Formula & Symmetry & Case & Theory & Remark & Result & measured \\
\hline
trigonal InGa$_3$Te$_4$ & P3m1 & - & HSE06@PBE & - & calculated band gap 0.6 eV & - \\
monoclinic WCrB$_8$ & C2/m & - & PET-OMat-S (machine-learned potential) & - & lowest optical phonon at the zone centre (negative if imaginary) 202.1 cm⁻¹ & - \\
GeSb$_2$Se$_4$ & - & two-dimensional structure & revTPSS & - & energy of formation -0.2 eV per atom & - \\
cubic CuCl & F$\bar{4}$3m & at the lattice parameters of CuBr & GW (G0W0 from PBEsol) & - & calculated band gap 1.2 eV & unstrained CuCl (F-43m): band gap = 3.39 eV (2 K) \\
HfO9Pb3SnZr & Pm & - & DFT (PBEsol) & - & lattice constant a 5.913 Å; lattice constant b 4.110 Å; lattice constant c 9.196 Å; density 9.052 g/cm³; mean distance to the nearest neighbour 2.100 Å; β of the conventional cell 108.7 ° & - \\
monoclinic Sc$_3$NiSi$_3$ & C2/m & (001) biaxial strain, ε$_∥$ = -4.5%, ε$_⊥$ = 0 & BLYP & - & density of states within about 0.4 eV of the Fermi level 0.593 states/eV per atom; energy relative to the unstrained cell 60.50 meV/atom; mean in-plane stress, positive in tension -13.59 GPa & - \\
orthorhombic In$_5$P$_2$As$_3$ & Imm2 & (010) biaxial strain, ε$_∥$ = +1.5%, ε$_⊥$ = 0 & GFN1-xTB (tight binding) & - & energy relative to the unstrained cell 4.817 meV/atom; mean in-plane stress, positive in tension 1.829 GPa & - \\
hexagonal InTe & P6$_3$/mmc & -2.4% equibiaxial strain in (0001) & PET-MAD-S 1.6+D3(BJ) (machine-learned potential) & without LO-TO splitting & top optical phonon 216 cm⁻¹ & - \\
hexagonal Cu$_2$GaBSi$_2$ & P$\bar{6}$m2 & - & DFT (PBEsol) & - & energy of formation 0.6 eV per atom & - \\
orthorhombic Cu$_4$CoO$_3$ & Ima2 & - & PBE+U & - & energy of formation -0.6 eV per atom & - \\
W2SSe3 & P3m1 & - & PBE+D3(BJ) & - & volume 19 Å³ per atom & - \\
face-centered cubic Li & - & - & DFT (PBE) & - & elastic constant C44 11.32 GPa; Poisson's ratio (Hill average) 0.322 & Li (bcc, Im-3m): Poisson's ratio = 0.36 (298 K) \\
trigonal InGa$_5$N$_6$ & P3m1 & - & DFT (PBEsol) & - & mean electron mass 0.13 electron masses & - \\
hexagonal NbZrN$_2$ & P$\bar{6}$m2 & - & PET-OMAD-S (machine-learned potential) & - & volume 11 Å³ per atom & - \\
cubic SrMoO$_3$ & - & - & DFT (PBEsol) & - & volume 12 Å³ per atom & - \\
trigonal CdZnSSe & P3m1 & +0.75% equibiaxial strain in (0001) & PET-MAD-S 1.6 (machine-learned potential) & - & energy relative to the unstrained cell 0.835 meV/atom; mean in-plane stress, positive in tension 0.747 GPa & - \\
trigonal Sn$_3$Si$_5$C$_4$Ge$_4$ & P3m1 & - & PET-OMAD-S (machine-learned potential) & without LO-TO splitting & top optical phonon 730 cm⁻¹ & - \\
trigonal MgZn$_3$O$_4$ & P3m1 & (10$\bar{1}$0) biaxial strain, ε$_∥$ = -2.25%, ε$_⊥$ = 0 & vdW-DF-C09 & - & calculated smallest direct gap 1.230 eV & MgZn3O4 (alloy, P63mc): band gap = 3.83 eV (film, optical absorption) \\
purple plague (AuAl2) & Fm-3m & -1% uniaxial strain along [111] & optB88-vdW & without LO-TO splitting & top optical phonon 251 cm⁻¹ & - \\
trigonal VSe$_2$ & P$\bar{3}$m1 & - & r2SCAN+rVV10 & - & density of states within about 0.2 eV of the Fermi level 0.429 states/eV per atom; spin polarisation near the Fermi level 47.16 %; largest spin moment on one atom 1.181 μB & - \\
tetragonal PbBiSbTe$_4$ & I$\bar{4}$m2 & under 2 GPa & GFN1-xTB (tight binding) & - & volume 30 Å³ per atom & - \\
K2SeBr6 & Fm-3m & - & PBE0@PBE & - & calculated band gap 3.1 eV & - \\
trigonal Al$_4$Se$_3$S & P3m1 & -1.5% equibiaxial strain in (0001) & HSE06@PBE & - & calculated band gap 2.1 eV & - \\
trigonal Al$_3$As$_2$Sb & P3m1 & +1.5% equibiaxial strain in (10$\bar{1}$0) & HSE06 hybrid DFT & - & calculated band gap 1.3 eV & - \\